Within optB88-vdW, Hf2MoSiC4 (P3m1) is found to have a density of states within about 0.2 eV of the Fermi level of 0.295 states/eV per atom.
CuZn2GaTe4 (I-42m) was studied in HSE06, where its lattice constant a equals 6.107 Å, its lattice constant c equals 12.15 Å, its density equals 5.674 g/cm³, its mean distance to the nearest neighbour equals 2.623 Å, its shortest distance from Ga to its first shell of neighbours equals 2.642 Å and its longest distance from Ga to its first shell of neighbours equals 2.642 Å.
Within PBEsol, calcium silicon nitride (I-42d, no. 122) is found to have a hole mass (harmonic mean over directions) of 1.272 m_e, a shear modulus (Hill average) of 77.70 GPa, a Young's modulus (Hill average) of 197.3 GPa, an elastic constant C11 of 346.6 GPa and an elastic constant C12 of 72.26 GPa.
Within HSE06, AgPtNiZn (I-4m2, no. 119) is found to have a density of states within about 0.2 eV of the Fermi level of 0.353 states/eV per atom and a mean Fermi velocity of 8.664 10⁵ m/s.
Ga3Al2N3P2 (R3m, no. 160) was studied in TASK, where its theoretical band gap equals 0.00 eV.
Within PBEsol, FeSi-type ruthenium monosilicide (P213, no. 198) ([110] axis strained uniaxially by +0.5%) (remark: without LO-TO splitting) is found to have a highest zone-center phonon frequency of 446 cm⁻¹.
Within PET-MAD-S 1.6 (machine-learned potential), Cu2ZnSiS2Te2 (C2, no. 5) (biaxially strained by -0.75% in the (001) plane) is found to have a lowest optical phonon at the zone centre (negative if imaginary) of 70.52 cm⁻¹.
Within PBEsol, AgCuAl2S4 (I-42m, no. 121) is found to have a mean electron effective mass of 0.21 electron masses.
Within HSE06, AlB2-type ZrB2 (P6/mmm) (+1% biaxial strain in the (10-10) plane, other dimensions held) is found to have a density of states within about 0.2 eV of the Fermi level of 0.083 states/eV per atom, an energy relative to the unstrained cell of 4.088 meV/atom and a mean in-plane stress, positive in tension of 6.297 GPa.
Within r²SCAN, L12 titanium trialuminide is found to have an elastic constant C44 of 87.91 GPa, a Poisson's ratio (Hill average) of 0.224, a longitudinal speed of sound in a polycrystal of 8.011 km/s, a transverse speed of sound in a polycrystal of 4.780 km/s and an elastic Debye temperature of 632.4 K. Experiment gives TiAl3 (I4/mmm) a Poisson's ratio of 0.18. Experiment gives TiAl3 (I4/mmm) a Debye temperature of 681 K (single crystal, 295 K, from elastic constants, ultrasonic velocities).
KTaO3 (Pm-3m) (-1.2% uniaxial strain along [001]) was studied in r²SCAN, where its energy relative to the unstrained cell equals 2.602 meV/atom and its uniaxial stress, positive in tension equals -5.564 GPa.
Ta8CoSi3 (P422, no. 89) was studied in PBEsol, where its longitudinal speed of sound in a polycrystal equals 5.338 km/s, its transverse speed of sound in a polycrystal equals 3.023 km/s and its elastic Debye temperature equals 399.9 K.